Calculated properties

- trigonal Te (P3221), -2.25% biaxial strain in the (0001) plane, other dimensions held: PET-OMat-S+D3(BJ) (machine-learned potential) (remark: without LO-TO splitting) top optical phonon 140 cm-1; vs measured: unstrained Te (P3221): highest zone-centre phonon = 141 cm⁻¹ (Raman at room temperature)
- HfTiMo2Si8 (Pm): SevenNet-l3i5 (machine-learned potential) shear modulus (Hill average) 48.73 GPa, Young's modulus (Hill average) 134.1 GPa, Poisson's ratio (Hill average) 0.376, longitudinal speed of sound in a polycrystal 6.346 km/s, transverse speed of sound in a polycrystal 2.827 km/s, elastic Debye temperature 388.6 K
- SnGe (C2/m, #12), +4.5% equibiaxial strain in (010), other strain components zero: rSCAN (remark: doubtful) mean Fermi velocity 8.860 10⁵ m/s
- In4TeSeS2 (P3m1, #156): r2SCAN+D3(BJ) theoretical smallest direct gap 0.533 eV